Calculated properties

Q: What does PBE give for neutral interstitial Cu (Cu_i) in SiGe (P3m1) (supercell size: 32 atoms, chemical potential limit: Ge-rich) (remark: doubtful: it includes the strain energy of another functional's geometry)?
A: The formation energy is 1.91 eV.

Q: What does r²SCAN give for Heusler SnFeRu2 (110) (6.5 Å slab)?
A: The magnetic moment is 1.11 μB/atom.

Q: What does MACE-MPA-0+D3(BJ) (machine-learned potential) give for neutral antisite P on the Al sublattice (P_Al) (site 2 of 4) in Al4GaP5 (Cm) (30-atom simulation cell, with respect to the elemental phases)?
A: The formation energy is 2.61 eV.

Q: What does SevenNet-l3i5 (machine-learned potential) give for AuPd (R-3m)?
A: The atomic volume is 16.8 Å³ per atom.

Q: What does LDA give for the (001) surface of gamma-TiCu (P4/nmm) (17.5 Å film)?
A: The D(E) averaged from about 0.2 eV below to about 0.2 eV above EF is 0.940 states/eV per atom.

Task: estimate the PET-OMat-S (machine-learned potential) result for Al4Li9 (001) (C2/m) (15.5 Å slab).
Answer: γ_surf 0.66 J m⁻²

Task: estimate the r²SCAN result for ZrHfN2 (P-6m2) (with -1.2% equibiaxial strain applied parallel to (0001)).
Answer: D(E) averaged from about 0.4 eV below to about 0.4 eV above EF 0.243 states/eV per atom

Task: estimate the SevenNet-l3i5+D3(BJ) (machine-learned potential) result for ZnMgO2 (11-20) (R-3m) (4.5 Å slab).
Answer: γ_surf 2.22 J m⁻²

Q: What does r²SCAN give for the (11-20) surface of MgScGaO4 (R3m) (4.9 Å film)?
A: The conduction band minimum below the vacuum level is 2.23 eV.

Q: What does PBE give for Si substituting for Bi in Bi2Ti4O11 (C2/m) (1 in 4)?
A: The a is 14.93 Å, the b lattice parameter is 3.755 Å, the c-axis lattice parameter is 10.28 Å, the average of the 5 shortest interatomic distances from the doping site is 2.230 Å and the relative change in volume per atom is -0.133 %.

Q: What does PBEsol give for chalcopyrite SnBeAs2 (110) (I-42d) (7.9 Å slab)?
A: The γ_surf is 0.84 J m⁻².

Q: What does r²SCAN give for a neutral Li interstitial in 2H-WTe2 (P63/mmc) (24-atom cell, from the pure elements) (remark: doubtful: it includes the strain energy of another functional's geometry)?
A: The formation energy is 0.17 eV.

Q: What does PBE give for trirutile magnesium antimonate (100) (9.4 Å slab)?
A: The conduction band minimum below the vacuum level is 6.31 eV.

Q: What does PBE give for TiMg7 (P-6m2)?
A: The a is 6.354 Å and the c-axis lattice parameter is 5.022 Å.

Task: estimate the r²SCAN result for Al4Ga2P2Sb3As (P1).
Answer: ΔEf -0.41 eV atom⁻¹

Task: estimate the PBEsol result for the (11-20) surface of LaYO3 (lanthanum yttrium oxide) (P3m1) (7.6 Å slab).
Answer: ionization potential 4.23 eV

Q: What does HSE06 give for NbTaSc2O8 (P2)?
A: The theoretical band gap Eg is 5.21 eV.

Task: estimate the PBE result for FeNi3 (100) (I4/mmm) (7.1 Å slab).
Answer: magnetic moment 1.23 μB/atom

Q: What does PBE+D3(BJ) give for neutral interstitial Ti (Ti_i) in TiZrBr3Cl3 (P31m) (24-atom simulation cell, with respect to the elemental phases)?
A: The formation energy is 1.03 eV.

Q: What does r²SCAN give for the (11-20) surface of Ca2N (dicalcium nitride) (R-3m) (7.1 Å slab)?
A: The average nearest-neighbor distance ⟨dNN⟩ is 2.239 Å, the slab thickness between the outermost nuclei is 5.404 Å and the shortest interatomic contact is 2.190 Å.

Task: estimate the SevenNet-l3i5+D3(BJ) (machine-learned potential) result for HgTe (F-43m).
Answer: atomic volume 35.2 Å³ per atom
When it is measured, the volume is 33.85 Å³/atom (diffraction).

Task: estimate the LDA result for a free-standing 2D crystal of AlBCO (P3m1) (5L) (remark: doubtful).
Answer: electron work function 3.37 eV

Task: estimate the PBEsol result for a thin (0001)-oriented layer of Co (cobalt) (≈12 Å thick, Co → Ir substitution at the outermost Co sites).
Answer: D(E) averaged from about 0.2 eV below to about 0.2 eV above EF 1.039 states/eV per atom, electron spin polarization in an energy window around EF -21.38 % and highest spin moment of any atom 1.701 μ_B

Task: estimate the PBE0@PBE result for AlGaB2N4 (11-20) (P3m1) (5.7 Å slab).
Answer: conduction band minimum below the vacuum level 2.26 eV

Q: What does LDA give for K2ClBr (10-10) (R-3m) (3.8 Å slab)?
A: The conduction band minimum below the vacuum level is 2.32 eV.

Q: What does PBE give for the (101) surface of tetragonal BaFe2As2 (I4/mmm) (11.4 Å film) (remark: doubtful)?
A: The γ_surf is 1.18 J m⁻².

Q: What does LDA give for the neutral Sn vacancy (V_Sn) in SnZn2GeO6 (R3) (40-atom host supercell)?
A: The total magnetization of the cell is 0.000 μ_B and the highest spin moment of any atom is 0.000 μ_B.

Task: estimate the BLYP result for the (001) surface of ε-FeSi (P213) (6.7 Å film) (remark: doubtful).
Answer: electron work function 4.28 eV

Q: What does PBEsol give for orthorhombic platinum silicide?
A: The D(E) averaged from about 0.2 eV below to about 0.2 eV above EF is 0.235 states/eV per atom.

Q: What does PBE give for the (10-10) surface of CrPtTe4 (P-3m1) (13.7 Å film) (remark: doubtful: it includes the strain energy of another functional's geometry)?
A: The γ_surf is 0.68 J m⁻².

Q: What does PET-OMat-S (machine-learned potential) give for PdPtGe2 (Pmc21)?
A: The wavenumber of the lowest-lying optical phonon at the Brillouin zone centre (negative if imaginary) is 53.65 cm-1.

Task: estimate the HSE06@PBE result for a thin (110)-oriented layer of SrS (strontium sulfide) (≈8 Å thick, Sr → Sn substitution at the outermost Sr sites).
Answer: conduction band minimum below the vacuum level 3.89 eV